Computed values

## HfMoAs2 (space group Imm2), Se substitutional on As (next to 2 Hf and 4 Mo), 1 of 18 replaced
MACE-MPA-0 (machine-learned potential) results
substitutional energy: 0.24 eV

## W2S3Te (space group Pmc21), sheet, 2 layers
PBE+D3(BJ) results
calculated bandgap: 0.74 eV

## TaMoC2 (space group P-6m2), N substituting for C, 1 in 24
PBE results
substitutional energy: -1.68 eV

## AgP2BiSe6 (space group R-3), 2D slab, 1 layer thick
PBE+D3(BJ) results
cleaving energy: 0.36 J m-2

## Sb2STe2 (space group R3m)
MACE-MPA-0+D3(BJ) (machine-learned potential) results
average volume per atom: 28.4 Å3/atom

## In2Ga3Sb5 (space group Imm2)
MACE-MPA-0 (machine-learned potential) results
remark: without LO-TO splitting
highest optical phonon frequency at Γ: 196 cm^-1

## Zr3Al (space group Pm-3m), (111) surface, 7.6 Å film
LDA results
remark: doubtful: it includes the strain energy of another functional's geometry
surface energy: 1.94 J m-2

## NbOI2 (space group C2), 2D slab, 1 layer thick
r2SCAN+D3(BJ) results
mean NN distance: 2.333 Å
geometric thickness (center to center of the outermost atoms): 4.596 Å
lattice constant a: 3.906 Å
b-axis lattice constant: 7.519 Å

## LaRu3SiSb (space group P-6m2), (11-20) surface, 11.5 Å thick
PBEsol results
mean NN distance: 2.583 Å
film thickness t from the outermost nuclear positions: 10.66 Å
shortest interatomic distance: 2.379 Å

## MoSSe (space group Cm), 2D slab, 1 layer thick
HSE06@PBE results
calculated bandgap: 2.23 eV
expt.: MoSSe (P3m1): optical gap = 1.68 eV (film, 1 layer, photoluminescence)

## Ta2O5 (space group Pmmn), (100) surface, 3.8 Å thick
PET-OMAD-S+D3(BJ) (machine-learned potential) results
remark: doubtful
surface energy: 0.85 J m-2

## SrSnP (space group P4/nmm)
r²SCAN results
remark: doubtful: the average over energy may be far from the value at the Fermi level itself, and can even change the other way
density of states within about 0.4 eV of the Fermi energy: 0.252 states/eV per atom

## zinc blende CdS, (110) surface, 10.5 Å thick
HSE06@PBE results
E_vac − E_VBM: 6.64 eV
expt.: CdS (phase not stated): ionisation energy = 6.7 eV (single crystal, (110) face, 1x1 surface)

## AgCuAl2 (space group P4mm)
r²SCAN results
density of states within about 0.2 eV of the Fermi energy: 0.343 states/eV per atom
⟨v_F⟩: 8.804 10⁵ m/s

## VMoSTe3 (space group P3m1)
rVV10 results
density of states within about 0.4 eV of the Fermi energy: 0.353 states/eV per atom
DOS spin polarization near E_F: -16.02 %
largest on-site spin moment: 0.879 μB

## GaB5As6 (space group Cm), Se substituting for As (site 5 of 6), 1 in 18
GFN1-xTB (tight binding) results
calculated energy of the lowest unoccupied state relative to the highest occupied state: 0.000 eV

## In6AlGaN8 (space group Cm)
PBEsol results
average distance d_avg from Al to the 6 nearest atoms: 2.157 Å
average distance d_avg from Ga to the 6 nearest atoms: 2.193 Å

## TaMoN2 (space group P-3m1)
PBE results
compression modulus: 335 GPa

## K3P (space group P63/mmc), (0001) surface, 10.1 Å thick
HSE06@PBE results
CBM depth below vacuum: 1.73 eV

## W6C5 (space group C2/m)
PBE results
density of states within about 0.4 eV of the Fermi energy: 0.334 states/eV per atom

## ordered Mg0.25Zn0.75O (space group Cm), (010) surface, 4.9 Å thick
SevenNet-l3i5+D3(BJ) (machine-learned potential) results
surface energy: 1.33 J m-2

## NaLi2H3 (space group P-3m1), Mg substituting for Na, 1 in 9
PBEsol results
lattice constant a: 3.043 Å
cell length c: 7.403 Å
average of the 6 shortest interatomic distances from the doping site: 2.016 Å
per-atom volume change ΔV/V_0: -0.016 %

## antifluorite Ir2P, (111) surface, 6.5 Å thick
PBE results
E_vac − E_F: 4.91 eV

## ordered W0.5Mo0.5Te2, 2D slab
PBE results
E_vac − E_VBM: 4.79 eV